DFT results

At the r2SCAN meta-GGA level, Y2SSe2 (Immm) shows a volume of 27.9 Å^3/atom.
According to DFT (PBEsol), InGaS2 (Pmn21) (remark: doubtful: it relaxed to a cell whose proportions differ from the given one's by over 8%) has a low-frequency dielectric constant of 17.3.
At the DFT (PBEsol) level, Rh5Pt (Cmmm) shows a Debye temperature derived from elastic moduli of 468.0 K.
At the MACE-MPA-0+D3(BJ) (machine-learned potential) level, BiSBr (bismuth thiobromide) (P21/m) (biaxial ε∥ = +0.8%, (100) plane) (remark: without LO-TO splitting) shows a highest-frequency Γ mode without LO–TO splitting of 272 cm⁻¹. In experiments on unstrained BiSBr (Pnma), the highest zone-centre phonon is 286.7 cm⁻¹ (Raman spectroscopy).
At the DD-r2SCANH level, AgAlSSe (I212121) shows a calculated smallest valence-to-conduction band gap at the same k-point of 3.259 eV.
According to DFT (PBEsol), Cs2BiF6 (P-3m1) has a volume of 20.3 Å^3/atom.
At the r2SCAN meta-GGA level, CoGaGe (F-43m) shows a bulk elastic modulus of 141 GPa.
At the HSE06 hybrid DFT level, Pt3Cd (P-6m2) (remark: doubtful: it includes the strain energy of another functional's geometry) shows an enthalpy of formation of -0.12 eV atom⁻¹.
At the evGW0@r2SCAN level, NaAg2InCl6 (R3) shows a calculated band-gap energy of 4.35 eV.
At the DFT (PBEsol) level, CsNCO (R3m) shows an enthalpy of formation of -1.02 eV atom⁻¹.
According to HSE06 hybrid DFT, Pt2AuCu5 (I4/mmm) has an enthalpy of formation of -0.16 eV atom⁻¹.
According to r2SCAN meta-GGA, PbScO2F (P21/m) has a low-frequency dielectric constant of 18.1.
At the HSE06+D3(BJ) level, MgSb2F8 (C2/m) shows an enthalpy of formation of -2.70 eV atom⁻¹.
At the DD-r2SCANH level, K3TaSeTe3 (R3m) (+0.8% [1-100] uniaxial strain) shows a calculated band-gap energy of 2.76 eV.
At the DFT (PBEsol) level, BaLaAu2Sn2 (P-3m1) shows a bulk elastic modulus of 56 GPa.
According to vdW-DF3-opt1, anticotunnite dilithium oxide (biaxial ε∥ = -2.4%, (001) plane) has a calculated band-gap energy of 6.07 eV. When unstrained Li2O (Fm-3m) is measured, the band gap is 8.0 eV (single crystal).
According to r2SCAN meta-GGA, Ca3CuAl3Sn2 (P-62m) has a volume of 22.7 Å^3/atom.
According to r2SCAN meta-GGA, Rb2ZrCl2Br4 (C2/m) (-1% [010] uniaxial strain) has a volume of 32.6 Å^3/atom.
According to rev-vdW-DF2, CaRh3SnGe (P-6m2) (remark: doubtful) has a density of states within about 0.2 eV of the Fermi energy of 0.408 states/eV per atom.
At the HSE06 hybrid DFT level, MoPtNi2 (Pmm2) (remark: doubtful: it includes the strain energy of another functional's geometry) shows an enthalpy of formation of 0.04 eV atom⁻¹.
At the r2SCAN meta-GGA level, Na4PdPtH4 (Cmmm) shows a density of states within about 0.2 eV of the Fermi energy of 0.050 states/eV per atom.
According to DFT-LDA, HfRuCoSi (F-43m) has an enthalpy of formation of -0.66 eV atom⁻¹.
At the r2SCAN meta-GGA level, Cu2InBTe2Se2 (P1) shows a volume of 23.1 Å^3/atom.
According to WC, Ta2Se3 (P21/m) has a density of states within about 0.2 eV of the Fermi energy of 0.431 states/eV per atom.